Calculated properties

[SCAN] monoclinic Ge1 Si4 Sn1 in Cm: cell volume per atom = 22.5 Å^3/atom
[r²SCAN+D3(BJ)] C13H16Ru in P212121, at 8 GPa: CBM effective mass = 3.94 mₑ
[HSE06 hybrid DFT] orthorhombic Cs2 Mn1 O4 Rb1 in Imm2, uud spin arrangement (remark: doubtful: the run may have ended in a false, metastable or unconverged electronic or spin state): largest local magnetic moment (spin contribution) = 1.795 Bohr magnetons, energy relative to the ferromagnetically initialized state = 0.081 meV per Mn atom
[HSE06 hybrid DFT] Y2Ru2O7 pyrochlore, (001) in-plane biaxial strain of -3% (remark: doubtful: the run may have ended in a false, metastable or unconverged electronic or spin state): magnetic moment per atom = 0.00 μB/atom
[GGA-PBEsol] orthorhombic C2 Mn1 Y1 in Cmcm, moments alternating up-down-up-down: cell length a = 4.270 Å, unit-cell parameter b = 9.189 Å, c-axis lattice parameter = 4.712 Å, mass density = 6.030 g/cm³, mean nearest-neighbour distance = 1.841 Å
[revM06] SrAg2SnS3Se in P1: calculated smallest valence-to-conduction band gap at the same k-point = 3.546 eV
[TASK] SrTaNO2 in Pmc21, -2% uniaxial strain along [010]: median optical transition energy = 7.585 eV
[r2SCAN meta-GGA] cubic Ga1 Ni1 Pt1 Ru1 in F-43m: ΔHf = -0.07 eV atom⁻¹
[DFT-LDA] C26H26Br2N2O3 in P-1 (remark: doubtful: it includes the strain energy of another functional's geometry): ΔHf = -0.12 eV atom⁻¹
[PET-MAD-S 1.6+D3(BJ) (machine-learned potential)] rhombohedral C1 S14 in R-3m: cell volume per atom = 25.7 Å^3/atom; vs expt.: volume = 25.30 Å³/atom (diffraction)
[PET-MAD-S 1.6 (machine-learned potential)] tetragonal Al4 Co3 Pt1 in P4/mmm, -0.75% uniaxial deformation along [110]: cell volume per atom = 12.0 Å^3/atom
[DFT-LDA] rhombohedral Mo1 S1 Sc2 in R-3m: N(E) within ~0.2 eV of EF = 1.201 states/eV per atom, average band velocity magnitude at EF = 2.231 10⁵ m/s, largest local magnetic moment (spin contribution) = 0.000 Bohr magnetons
[HSE06 hybrid DFT] orthorhombic As1 Mn1 O1 Rh1 in Pmmn, ↑↑↓↓: largest local magnetic moment (spin contribution) = 4.288 Bohr magnetons
[HSE06 hybrid DFT] rhombohedral Mo2 Nb3 W2 in R-3m: calculated band gap = 0.00 eV
[r2SCAN meta-GGA] SnGe3Si10 in R3m, +2% biaxial strain in the (0001) plane (remark: doubtful: the gap is so narrow that the bands may be crossed or inverted): calculated band gap = 0.04 eV
[rev-vdW-DF2] SiCl4 in I-43m, at 0.5 GPa: cell volume per atom = 29.9 Å^3/atom
[PET-MAD-S 1.6 (machine-learned potential)] monoclinic ordered HfTe0.25Se0.75 in Cc, Cc ordering, 50% unlike pairs: K0 = 119 GPa
[PET-OMAD-S (machine-learned potential)] orthorhombic Nb1 Ru6 Ti5 in Immm: G_VRH = 98.77 GPa, VRH Young's modulus = 256.5 GPa, polycrystalline Poisson's ratio ν (Hill average) = 0.298, longitudinal wave velocity of the polycrystalline aggregate = 6.166 km s⁻¹, vt (polycrystal) = 3.305 km s⁻¹, θD^el = 452.1 K
[GGA-PBEsol] tetragonal Ca1 Fe1 Ge2 Ir1 in I-4m2, (100) in-plane biaxial strain of +0.75%: magnetic moment per atom = 0.17 μB/atom
[r2SCAN meta-GGA] hexagonal Lu3 O8 in P-62m, in the U3O8 lattice: N(E) within ~0.4 eV of EF = 1.670 states/eV per atom
[DFT-LDA] orthorhombic Fe4 Ge4 Hf2 Nb1 in Immm, NSP calculation: N(E) within ~0.4 eV of EF = 1.021 states/eV per atom
[AM05] PbZn4Te5 in I-4m2: orientationally averaged effective hole mass (harmonic average) = 0.259 mₑ
[PBEsol+U+SOC] cubic Ba2 Mn1 O6 U1 in Fm-3m: magnetic moment per atom = 0.48 μB/atom
[r2SCAN meta-GGA] rhombohedral La1 Mg2 O6 Ta1 in R-3, at 7.5 GPa: calculated smallest valence-to-conduction band gap at the same k-point = 4.900 eV